Crystal  Space group  Case  Method  Result  expt.
RbLiSiF6  P312  -  r2SCANh  calculated band gap 9.0 eV  -
monoclinic C$_{14}$H$_{18}$Au$_{2}$Cl$_{4}$N$_{2}$  C2/m, monoclinic  -0.75% equibiaxial strain in (001)  HSE06+D3  lattice constant a 17.49 Å; lattice constant b 6.748 Å; lattice constant c 8.176 Å; density 2.749 g/cm³; mean distance to the nearest neighbour 1.300 Å; shortest distance from Cl to its first shell of neighbours 2.282 Å  C14H18Au2Cl4N2 (C2/m): a = 17.773, b = 6.84, c = 8.373 Å (single crystal, 298 K, single-crystal X-ray diffraction, on the paper's own axes)